Simulation summary

Task: estimate the r²SCAN result for perovskite calcium zirconium sulfide.
Answer: computed energy gap 1.55 eV

Q: What does PBE0 give for Ba<sub>17</sub>Ca<sub>9</sub>PdO<sub>27</sub> (Cm)?
A: The computed energy gap is 4.18 eV.

Q: What does DD-r2SCANH with spin-orbit coupling give for GaAl2N3 (Cmc21)?
A: The computed energy gap is 5.63 eV.
Measurements on GaAl2N3 (alloy, P63mc) find a band gap of 4.87 eV (film, optical transmittance and reflectance).

Task: estimate the r2SCANh result for Ca<sub>7</sub>PbNb<sub>16</sub>O<sub>32</sub> (Cm).
Answer: computed energy gap 1.79 eV

Task: estimate the HSE06 result for Cs3Mg2F7 (I4/mmm).
Answer: computed energy gap 8.60 eV

Task: estimate the HSE06 with spin-orbit coupling result for A15 Nb<sub>3</sub>Te.
Answer: computed energy gap 0.00 eV
In experiments on it, the band gap is 0 eV (A15, a metal, no gap).

Q: What does GW (G₀W₀@r2SCAN) give for ordered Mg<sub>0.25</sub>Zn<sub>0.75</sub>O (Cm) (start: r²SCAN)?
A: The computed energy gap is 3.69 eV.
Experimentally, Mg0.25Zn0.75O (alloy, wurtzite, P63mc) has a band gap of 3.8 eV (film, 300 K, optical absorption).

Task: estimate the HSE06 result for monoclinic LiVO3 (C2/c).
Answer: computed energy gap 4.64 eV
As measured, it has a band gap of 3.1 eV (powder, 295 K, diffuse reflectance).